Pb$_{2}$HgTe$_{3}$ (lead mercury telluride) (P$\bar{3}$m1, No. 164) / DFT (LDA) / ΔE$_{f}$: -0.2 eV atom⁻¹
Ge$_{2}$LaSi$_{2}$ (P$\bar{3}$m1, No. 164) / PBE+D3(BJ) (remark: doubtful: it includes the strain energy of another functional's geometry) / ΔE$_{f}$: -0.3 eV atom⁻¹
CN$_{2}$VZr$_{2}$ (P3m1, No. 156) / DFT-r2SCAN / ΔE$_{f}$: -1.4 eV atom⁻¹
CaMg$_{3}$O$_{4}$ (calcium magnesium oxide) (Pm$\bar{3}$m, No. 221) / PBE+D3 / ΔE$_{f}$: -2.7 eV atom⁻¹
B$_{3}$InP$_{4}$ (P$\bar{4}$m2, No. 115) / DFT-PBEsol / ΔE$_{f}$: -0.1 eV atom⁻¹
marcasite FeS2 (Pnnm) / PET-OMat-S (machine-learned potential) / ΔE$_{f}$: -0.5 eV atom⁻¹; vs observed: formation enthalpy = -169.45 kJ/mol (marcasite, 298.15 K)
intermetallic IrRhNiAl$_{3}$ (P4mm, No. 99) / DFT-PBEsol / ΔE$_{f}$: -0.9 eV atom⁻¹
zircon-type yttrium arsenate / DFT-PBE / ΔE$_{f}$: -2.4 eV atom⁻¹
intermetallic CrW$_{3}$ (Fm$\bar{3}$m, No. 225) / DFT-PBEsol / ΔE$_{f}$: 0.1 eV atom⁻¹
TiTaC (titanium tantalum carbide) (R3m, No. 160) / DFT-PBE (remark: doubtful: it includes the strain energy of another functional's geometry) / ΔE$_{f}$: -0.6 eV atom⁻¹
InScN2 (R3m) / PET-OMat-S (machine-learned potential) / ΔE$_{f}$: -0.8 eV atom⁻¹
ordered Cd$_{0.5}$Hg$_{0.5}$Se (P3m1, No. 156) / PET-OMat-S (machine-learned potential) / ΔE$_{f}$: -0.4 eV atom⁻¹
intermetallic RuCuAl$_{2}$ (P4/mmm, No. 123) / DFT-PBE (remark: doubtful: it includes the strain energy of another functional's geometry) / ΔE$_{f}$: -0.5 eV atom⁻¹
Si5Sn (R32) / vdW-DF-cx / ΔE$_{f}$: 0.4 eV atom⁻¹
SnN$_{3}$ (tin nitride) (R$\bar{3}$m, No. 166) / PET-OMAD-S (machine-learned potential) / ΔE$_{f}$: 0.7 eV atom⁻¹
B2 GaRu / PET-OMat-S (machine-learned potential) / ΔE$_{f}$: -0.3 eV atom⁻¹; vs observed: formation enthalpy = -70.8 kJ/mol, or -0.367 eV per atom (give or take 0.024, by direct synthesis calorimetry)
intermetallic LaPd$_{2}$Pb (P4/mmm, No. 123) / rSCAN (remark: doubtful: it includes the strain energy of another functional's geometry) / ΔE$_{f}$: -0.6 eV atom⁻¹
B2 LaZn / PBE+D3(BJ) / ΔE$_{f}$: -0.3 eV atom⁻¹; vs observed: formation enthalpy = -0.311 eV per atom (give or take 0.053, at 298 K, by solution calorimetry in tin)
PbTiSe$_{3}$ (lead titanium selenide) (P4mm, No. 99) / DFT-PBE (remark: doubtful: it includes the strain energy of another functional's geometry) / ΔE$_{f}$: -0.7 eV atom⁻¹
InAl2P2As (I-4m2) / PBE+D3(BJ) (remark: doubtful: it includes the strain energy of another functional's geometry) / ΔE$_{f}$: -0.4 eV atom⁻¹
AlAs$_{2}$In$_{2}$Sb (I$\bar{4}$m2, No. 119) / DFT-r2SCAN / ΔE$_{f}$: -0.4 eV atom⁻¹
ordered Sr$_{0.25}$Ca$_{0.75}$S (Pm$\bar{3}$m, No. 221) / DFT-PBE / ΔE$_{f}$: -2.1 eV atom⁻¹
wurtzite zinc selenide / DFT-PBEsol / ΔE$_{f}$: -0.7 eV atom⁻¹; vs observed: ZnSe (F-43m): formation enthalpy = -163 kJ/mol (298 K)
Au2AgSn (P-6m2) / DFT-PBE / ΔE$_{f}$: 0.1 eV atom⁻¹